With DFT-HSE06, we obtain for TiAu₄ intermetallic in I4/m, No. 87 (-1.5% uniaxial strain along [110]) a density of states N(E) averaged over approximately E_F ± 0.2 eV of 0.387 states/eV per atom, a strain energy of 0.838 meV atom⁻¹ and an applied uniaxial stress (σ > 0 for tension) of -0.987 GPa. With DFT-HSE06, we obtain for Cr2ZnN in P63/mmc a density of states N(E) averaged over approximately E_F ± 0.2 eV of 0.417 states/eV per atom, a Voigt–Reuss–Hill shear modulus of 124.7 GPa, a polycrystalline Young's modulus (Hill) of 308.2 GPa, an elastic stiffness c11 of 363.7 GPa, an elastic stiffness c12 of 68.55 GPa and an elastic stiffness c13 of 137.5 GPa. Calculations on ordered Hf₀.₅Zr₀.₅S₀.₂₅Se₁.₇₅ in P3m1, No. 156 (+3% biaxial strain in the (0001) plane, other dimensions held) with rev-vdW-DF2 yield a calculated bandgap of 0.5 eV. With rMS-RPBEl, we obtain for L12 Ni3Fe in Pm-3m (+4.5% biaxial strain in the (111) plane) a density of states N(E) averaged over approximately E_F ± 0.2 eV of 0.657 states/eV per atom, an electron spin polarization in an energy window around E_F of -55.07 %, a maximum site-projected spin moment of 3.126 μ_B, a strain energy of 50.68 meV atom⁻¹ and a mean in-plane normal stress in the tension-positive convention of 15.38 GPa. Experimentally, unstrained Ni3Fe (Cu3Au type (L1_2), Pm-3m) has an ordered moment of 2.97 μB (for Fe, 298 K, neutron diffraction and magnetization). With DFT-r2SCAN, we obtain for MnPt₂Li intermetallic in Fm3̄m, No. 225 (remark: not the ground state) a net magnetization of 1.1 μ_B/atom. Calculations on Mg₃SSe₂ in Immm, No. 71 with SevenNet-l3i5 (machine-learned potential) yield an E_f of -1.3 eV/atom. Calculations on the hafnium cobalt germanide HfCo₆Ge₆ in P6/mmm, No. 191 (+1.6% biaxial strain in the (10-10) plane) with DFT-PBEsol yield a density of states N(E) averaged over approximately E_F ± 0.4 eV of 0.744 states/eV per atom, a strain energy of 8.307 meV atom⁻¹ and a mean in-plane normal stress in the tension-positive convention of 6.344 GPa. Calculations on orthorhombic Bi₂Se₃ in Pnma, No. 62 (-0.75% uniaxial strain along [010]) with DFT-PBEsol yield a volume of 27 Å³ per atom. Experiment gives unstrained Bi2Se3 (Pnma) a volume of 28.11 Å³/atom (diffraction). Calculations on C₆H₉NO₄S in P2₁/c, No. 14 (at 2 GPa) with HSE06+D3 yield a longest center-to-vertex distance in the C coordination polyhedron of 1.394 angstrom and a volume strain ε_V of -7.684 %. Calculations on ordered In₀.₆Al₀.₄P₀.₂Sb₀.₈ in C2, No. 5 with DFT-PBEsol yield a median of the optical transition energies of 3.048 eV and a directional harmonic mean hole mass ⟨1/m_h*⟩⁻¹ of 0.079 m_0. Calculations on BeHg₃STe₃ in Pmm2, No. 25 with DFT (LDA) (remark: doubtful: it includes the strain energy of another functional's geometry) yield an E_f of -0.2 eV/atom. Calculations on InPtAu₆ intermetallic in I4/mmm, No. 139 with MACE-MPA-0 (machine-learned potential) yield a Voigt–Reuss–Hill shear modulus of 20.28 GPa, a polycrystalline Young's modulus (Hill) of 57.90 GPa, an elastic stiffness c11 of 154.2 GPa, an elastic stiffness c12 of 130.9 GPa, an elastic stiffness c13 of 120.3 GPa and an elastic stiffness c33 of 147.9 GPa. Calculations on Mo₁₂Co₃Ir intermetallic in Fm3̄, No. 202 with DFT-PBEsol yield a volume of 14 Å³ per atom. With BEEF-vdW, we obtain for Cu₂CoSn intermetallic in F4̄3m, No. 216 an E_f of 0.1 eV/atom. With DFT-r2SCAN, we obtain for Mg₃S₂Se in P6₃mc, No. 186 an E_f of -1.6 eV/atom. Calculations on ZnAl₂S₂TeSe in P1, No. 1 (on the lattice of ZnGa2S2TeSe) with DFT-HSE06 yield a calculated bandgap of 3.0 eV.